DFT results

[hybrid DFT (HSE06)] Ag2O3 (disilver trioxide) (Fdd2): volume = 13 Å³ per atom; vs experiment: volume 12.36 Å³/atom (diffraction)
[DFT (r2SCAN)] Mg3CdSSeTe2 (Cm), at 1 GPa: volume = 29 Å³ per atom
[rev-vdW-DF2] HfAgGa (P-6m2): volume = 18 Å³ per atom
[MACE-MPA-0 (machine-learned potential)] RuRh4Al5 (P4/m): volume = 14 Å³ per atom
[SevenNet-0 (machine-learned potential)] Sr4Cd3AgIn4 (Pm): volume = 30 Å³ per atom
[hybrid DFT (HSE06)] MoGaB4 (Immm): volume = 9 Å³ per atom
[WC] K2NaLiZn2Se4 (C222): volume = 24 Å³ per atom
[rigid-ion Morse (force field)] MgAl2TiO6 (R3): volume = 9 Å³ per atom
[HISS] Cd2SiGeP2Bi2 (C2): volume = 27 Å³ per atom
[rev-vdW-DF2] B2 rhodium aluminide (Pm-3m): volume = 13 Å³ per atom
[r²SCAN+D3(BJ)-ATM] LaPdZn2 (R3m): volume = 21 Å³ per atom
[PET-OMAD-S (machine-learned potential)] Zn2Cd3In2S8 (F222): volume = 23 Å³ per atom
[PET-MAD-S 1.6 (machine-learned potential)] Al6P3AsSb2 (P3m1), -0.5% uniaxial strain along [0001]: volume = 24 Å³ per atom
[SevenNet-0+D3(BJ) (machine-learned potential)] Ca2In4S5O3 (Cm): volume = 19 Å³ per atom
[DFT (r2SCAN)] Ag2GeCdCl6 (R3): volume = 24 Å³ per atom
[GFN1-xTB (tight binding)] Ge3C (R3m), under uniaxial strain of -1.5% in the [11-20] direction: volume = 19 Å³ per atom